Simulation summary

LiNiF4 [#14] was studied in r2SCAN+U, where its calculated min. direct gap equals 1.49 eV.
Within HSE, Sr2ThTiO6 [#14] is found to have a calculated min. direct gap of 4.67 eV.
LiMnGaF7 [#5] was studied in r2SCAN+U, where its calculated min. direct gap equals 1.70 eV.
Lu2Cu2Se3S [P21] was studied in HSE, where its calculated min. direct gap equals 1.94 eV.
CuBS2 [#21] was studied in HSE, where its calculated min. direct gap equals 2.90 eV. When CuBS2 (I-42d) is measured, the band gap is 3.61 eV (powder, UV-Vis diffuse reflectance).
ThSnI6 [#163] was studied in HSE, where its calculated min. direct gap equals 2.64 eV.
Within HSE, CsLu5Se8 [#12] is found to have a calculated min. direct gap of 2.56 eV.
Na3LaI6 [C2] was studied in HSE, where its calculated min. direct gap equals 4.34 eV.
K3CaMgSbO6 [#5] was studied in HSE, where its calculated min. direct gap equals 4.93 eV.
Ca2SiS4 [#40] was studied in HSE, where its calculated min. direct gap equals 4.28 eV.
Within r2SCAN+D4, (H3O)Cl [#160] is found to have a calculated min. direct gap of 6.00 eV.
Within r²SCAN, Cs2Nb3Tc3S6 [Pm] is found to have a calculated min. direct gap of 0.70 eV.
Within HSE, ordered Cs1.5Rb0.5O [#6] is found to have a calculated min. direct gap of 2.22 eV.
Rb2LiRhI6 [#225] was studied in r²SCAN, where its calculated min. direct gap equals 0.70 eV.
NaGdSiS4 [#62] was studied in HSE, where its calculated min. direct gap equals 3.22 eV and its calculated density equals 3.28 g/cm³.
Within r2SCANh, Cs2HfO3 [#63] is found to have a calculated min. direct gap of 5.37 eV, a calculated E_g (with SOC) of 5.34 eV, a calculated density of 6.36 g/cm³ and a signed distance to the hull of all other phases (positive above) of -73 meV/atom.
Within HSE, Pb2ZnTiO5 [P4mm] is found to have a calculated min. direct gap of 2.09 eV.
FeSnTe2 [#2] was studied in GGA-PBE, where its calculated min. direct gap equals 0.08 eV.
Within HSE, LiAlO2 [P63mc] is found to have a calculated min. direct gap of 8.44 eV.
Within HSE, Zr2IBr3 [Pm] is found to have a calculated min. direct gap of 0.99 eV.
Within HSE, ThGe2O6 [C2/m] is found to have a calculated min. direct gap of 5.74 eV.
Within HSE, K2CuP [#63] is found to have a calculated min. direct gap of 1.99 eV.
SrTh2I6 [#164] was studied in HSE, where its calculated min. direct gap equals 1.17 eV.
Within r2SCAN+rVV10, 2H-WTe2 is found to have a calculated min. direct gap of 1.08 eV.
Within r²SCAN, Ba2Fe2O5 [#51] is found to have a calculated min. direct gap of 1.57 eV.
Within r²SCAN, SrAc2O4 [#166] is found to have a calculated min. direct gap of 4.24 eV.
Within r2SCAN+rVV10, wurtzite MnSe is found to have a calculated min. direct gap of 2.41 eV. In the lab, MnSe (P63mc) shows a band gap of 3.5 eV (nanostructure, optical gap).
Within HSE, RbCuCl2F [C2/c] is found to have a calculated min. direct gap of 3.31 eV.
Cs2TlFeO4 [#20] was studied in r²SCAN, where its calculated min. direct gap equals 1.15 eV.
Within HSE, Rb2Na9LiO6 [#115] is found to have a calculated min. direct gap of 3.36 eV.
Sm2CoCrO6 [#14] was studied in r²SCAN (remark: 4f levels left out), where its calculated min. direct gap equals 1.34 eV.
Ca2Pb [#62] was studied in HSE, where its calculated min. direct gap equals 0.37 eV. Measurements on it find a band gap of 0.46 eV (PbCl2 type).